Compound & Symmetry & Case & expt. & Method & Remark & Ionization energy [eV] \\
\hline
thallium chloride(001) & No. 225 & 6.5 Å thick film & - & DFT-PBEsol & - & 5.7 \\
AlBP$_2$ & - & free-standing 2D crystal & - & DFT-PBEsol & - & 5.3 \\
ZnAs & Pbca & (001) surface, 11.5 Å film & - & SCAN & - & 4.9 \\
cubic indium nitride(110) & - & 14.3 Å thick film & - & hybrid DFT (HSE06) & - & 5.8 \\
rubidium iron molybdate(10$\bar{1}$0) & No. 164 & 9.7 Å thick film & - & PBEsol+U & doubtful & 5.2 \\
GaAl$_3$N$_4$(11$\bar{2}$0) & No. 156 & 7.9 Å thick film & - & HSE06@PBE & - & 6.5 \\
Bi$_2$Te$_2$Se & No. 166 & free-standing 2D crystal, 3-layer & - & PBE+D4 & - & 5.0 \\
Ga$_3$Sb$_2$P(010) & No. 44 & 18.7 Å thick film & - & PBE+D3(BJ) & - & 4.5 \\
MoW$_3$S$_8$ & - & free-standing 2D crystal & - & DFT-PBEsol & - & 5.8 \\
HfSnO$_4$(001) & No. 11 & 13.6 Å thick film & - & TPSS & - & 6.6 \\
sodium metathioborate(110) & No. 14 & 8.5 Å thick film & - & hybrid DFT (HSE06) & - & 5.8 \\
beta-gallium(II) sulfide & - & free-standing 2D crystal, number of layers: 1 & GaS (P63/mmc): ionisation energy 6.5 eV (ultraviolet photoemission in ultrahigh vacuum) & PBE+D3(BJ) & - & 6.3 \\
ferroelectric LiTaO3 & R3c & (11-20) surface, 7.7 Å film & - & DFT-PBE & - & 6.9 \\
hexagonal InGaO3 & P63/mmc & (10-10) surface, 11.5 Å film & - & PBE+D3(BJ) & - & 5.9 \\
Si$_4$H & - & free-standing 2D crystal & - & DFT-PBEsol & - & 4.5 \\
CsSbF6 & R-3 & (11-20) surface, 11.3 Å film & - & DFT (r2SCAN) & - & 10.0 \\